DFT results

CaLaZnIn (space group F-43m); MACE-MPA-0 (machine-learned potential); Hill-averaged shear modulus G<sub>H</sub>: 25.08 GPa; aggregate Young's modulus Y (VRH): 62.89 GPa; elastic stiffness coefficient c<sub>11</sub>: 66.70 GPa; elastic stiffness coefficient c<sub>12</sub>: 30.58 GPa; elastic stiffness coefficient c<sub>44</sub>: 31.24 GPa; Poisson's ratio (Hill): 0.254
ZnCuSnSiAs<sub>4</sub> (space group I-4); DFT (LDA); bulk modulus K: 75 GPa
RaAuSeF (space group P4/nmm); mTASK; computed direct band gap: 1.224 eV
NaGeN (space group P6<sub>3</sub>mc); DFT-HSE06; computed direct band gap: 3.041 eV
cubic cadmium sulphide (space group F-43m); DFT-PBEsol (remark: doubtful); lattice thermal conductivity at 300 K, averaged over x, y and z: 15.94 W m⁻¹ K⁻¹; isotropic average of the lattice thermal conductivity tensor at 300 K in the absence of isotopic disorder: 16.83 W m⁻¹ K⁻¹ [observed: CdS (P63mc): thermal conductivity = 20 W/(m K) (283 K, handbook value)]
Zn4SeTe3 (space group Amm2); DFT-PBEsol; minimum optical phonon frequency ω<sub>min</sub> at the Γ point (imaginary modes negative): 41.92 1/cm
SC16 gallium(III) arsenide (space group Pa-3); SevenNet-l3i5 (machine-learned potential); minimum optical phonon frequency ω<sub>min</sub> at the Γ point (imaginary modes negative): 59.74 1/cm
Al<sub>3</sub>PAsSb (space group P3m1); DFT-PBEsol; volume per atom: 24.1 Å³/atom
BaSrLuAsO<sub>6</sub> (space group F-43m); HSE06+BSE; n(589 nm) with excitonic effects: 2.091
RbIrTe<sub>2</sub> (space group P6<sub>3</sub>/mmc); DFT-PBEsol; volume per atom: 28.7 Å³/atom
Sr2PdCuN (space group P4/mmm); DFT-r2SCAN; volume per atom: 20.7 Å³/atom
monoclinic C4 Ca3 Mn1 (space group C2/m); DFT-PBEsol; longitudinal wave velocity of the polycrystalline aggregate: 6.227 km s⁻¹; polycrystalline transverse sound velocity: 3.475 km s⁻¹; θ<sub>D</sub>^el: 465.8 K
KNa<sub>2</sub>Au<sub>3</sub>C<sub>6</sub> (space group C2/m); DFT-r2SCAN; volume per atom: 20.1 Å³/atom
ordered In<sub>0.6</sub>Al<sub>0.4</sub>P<sub>0.4</sub>As<sub>0.6</sub> (space group R3m), in the unit cell of In<sub>3</sub>Ga<sub>2</sub>P<sub>2</sub>As<sub>3</sub>; MACE-MPA-0 (machine-learned potential) (remark: without LO-TO splitting); highest phonon wavenumber at q = 0 (without LO–TO splitting): 399 1/cm
Mg2Zn3O5 (space group I-4m2); PET-OMat-S+D3(BJ) (machine-learned potential); elastic stiffness coefficient c<sub>44</sub>: 67.02 GPa; Poisson's ratio (Hill): 0.350; longitudinal wave velocity of the polycrystalline aggregate: 6.463 km s⁻¹; polycrystalline transverse sound velocity: 3.103 km s⁻¹; θ<sub>D</sub>^el: 453.0 K
FeCoPt<sub>2</sub> (space group P4/mmm); MVS; magnetic moment: 1.51 μB per atom
Si2N2O (space group Cmc21); DFT-r2SCAN (remark: without LO-TO splitting); highest phonon wavenumber at q = 0 (without LO–TO splitting): 1086 1/cm
TiCu<sub>2</sub> (space group Cmcm); RPA@r²SCAN; formation energy per atom: -0.10 eV per atom
Sn5Pb3Si2 (space group Cm); r²SCAN+SOC; DOS near E<sub>F</sub> (about ±0.2 eV): 0.102 states/eV per atom
MgYAl<sub>4</sub> (space group P-3m1); DFT-r2SCAN; DOS near E<sub>F</sub> (about ±0.4 eV): 0.424 states/eV per atom
MnNi2 (space group Fd-3m); DFT-PBEsol (remark: not the ground state); bulk modulus K: 179 GPa
Ti<sub>3</sub>Co<sub>2</sub>Ag<sub>3</sub> (space group P-62m); DFT-PBEsol; formation energy per atom: -0.18 eV per atom
Mn<sub>3</sub>Ni<sub>2</sub> (space group Immm); DFT-PBEsol; density: 8.988 g/cm^3; mean NN distance: 2.245 Å; a-axis length: 2.412 Å; length of lattice vector b: 3.919 Å; c-axis lattice parameter: 11.03 Å; mean bond length between the Mn site and its 14 nearest neighbours: 2.574 Å
tetragonal As1 Na2 Se4 Tl1 (space group I-42m); DFT (LDA) (remark: doubtful); hole eff. mass (directional harmonic avg.): 0.794 m_0